Task: estimate the PET-OMat-S (machine-learned potential) result for Ni4SiGe3 (Pmn2_1, #31) (+1.5% uniaxial strain parallel to [001]).
Answer: V/N 13.3 Å³ per atom

Q: What does PET-MAD-S 1.6 (machine-learned potential) give for YHfCoNi (Pmc21) (+2.4% uniaxial strain along [100])?
A: The V/N is 17.6 Å³ per atom.

Task: estimate the PBE result for Al3AsSb2 (Imm2, #44) ((001) in-plane biaxial strain of -1%).
Answer: V/N 27.6 Å³ per atom

Q: What does SevenNet-l3i5 (machine-learned potential) give for AlYLa2O6 (Pm, #6)?
A: The V/N is 17.2 Å³ per atom.

Q: What does PBEsol give for InScN2 (P3m1, #156) ((0001) in-plane biaxial strain of +1.5%)?
A: The V/N is 14.9 Å³ per atom.

Task: estimate the PBE result for ZnMgO2 (P3m1, #156) (under an applied pressure of 5 GPa).
Answer: V/N 11.8 Å³ per atom

Q: What does PET-OMat-S (machine-learned potential) give for Hf6NbC4N3 (R3m)?
A: The V/N is 12.1 Å³ per atom.

Task: estimate the r2SCAN+rVV10 result for MoPtSe4 (P2/m, #10).
Answer: V/N 21.5 Å³ per atom

Task: estimate the PBEsol result for NiCoFe (I4mm, #107).
Answer: V/N 10.7 Å³ per atom

Task: estimate the PBEsol result for AlFe3H (Pm-3m, #221) (-0.8% uniaxial strain parallel to [110]).
Answer: V/N 9.6 Å³ per atom

Q: What does PBEsol give for In3Al5P2As2Sb4 (Cm, #8)?
A: The V/N is 27.0 Å³ per atom.

Experimentally, InN (P63mc) has a volume of 15.39 Å³/atom (diffraction).
Q: What does GFN1-xTB (tight binding) give for InN?
A: The V/N is 17.4 Å³ per atom.

Task: estimate the PBE result for Hf2LaKO6 (Amm2, #38) (under an applied pressure of 4 GPa).
Answer: V/N 13.7 Å³ per atom

Task: estimate the rVV10 result for PbNiCoMn (F-43m, #216).
Answer: V/N 14.9 Å³ per atom

Q: What does MACE-MPA-0 (machine-learned potential) give for Ga3N2P (P6_3mc, #186) (under an applied pressure of 6 GPa)?
A: The V/N is 13.5 Å³ per atom.

Task: estimate the PET-OMat-S (machine-learned potential) result for Al3RhRu5Ti3 (P4mm, #99) (+4.5% uniaxial strain parallel to [100]).
Answer: V/N 14.4 Å³ per atom

Task: estimate the rev-vdW-DF2 result for WCrP2I2 (P-6m2).
Answer: V/N 20.0 Å³ per atom

Experimentally, FeNi (P4/mmm) has a volume of 11.49 Å³/atom (diffraction).
Task: estimate the PBEsol result for L10 FeNi (initially P4/mmm).
Answer: V/N 10.8 Å³ per atom

Task: estimate the PET-MAD-S 1.6 (machine-learned potential) result for AlB2P3 (P3m1, #156).
Answer: V/N 14.3 Å³ per atom

Task: estimate the r2SCAN result for ZrAl2MgO6 (P4/mmm, #123).
Answer: V/N 9.5 Å³ per atom

When LiAu3 (Pm-3m) is measured, the volume is 15.68 Å³/atom (diffraction).
Q: What does PBEsol give for Cu3Au-type LiAu3?
A: The V/N is 15.8 Å³ per atom.

Task: estimate the PBEsol result for ZnCd3Te4 (Pm, #6).
Answer: V/N 32.7 Å³ per atom

Task: estimate the MACE-MPA-0 (machine-learned potential) result for FeZrBC (P4mm, #99).
Answer: V/N 10.9 Å³ per atom

Experiment gives InAs (F-43m) at ambient pressure a volume of 27.79 Å³/atom (diffraction).
Q: What does GFN1-xTB (tight binding) give for zinc-blende InAs (F-43m) (at 4 GPa)?
A: The V/N is 26.4 Å³ per atom.